demicheleite-(I) (bismuth thioiodide) | SevenNet-0+D3(BJ) (machine-learned potential) | heat of formation -0.7 eV atom⁻¹; vs observed: formation enthalpy -121.7 kJ/mol (powder, 298 K, EMF of concentration cells)